Task: estimate the DFT (PBEsol) result for CdFeGe2O6 (space group C2/c).
Answer: formation energy -1.47 eV per atom

Task: estimate the HISS result for the Rb2KRhF6(110) surface (space group Fm-3m) (t_film = 9.4 Å).
Answer: calculated smallest direct gap 5.506 eV

Measurements on NiMoO4 (C2/m) find a = 9.566, b = 8.734, c = 7.649 Å (single crystal, 298 K, X-ray diffraction, on the paper's own axes).
Task: estimate the HSE06 hybrid DFT result for alpha-nickel(II) molybdate.
Answer: lattice constant a 9.600 Å, lattice constant b 8.782 Å, lattice constant c 7.642 Å and β of the conventional cell 114.0 °

Task: estimate the r2SCAN meta-GGA result for the (110) surface of PtPdCu2 (space group Fm-3m) (4.2 Å film).
Answer: density of states within about 0.2 eV of the Fermi level 1.166 states/eV per atom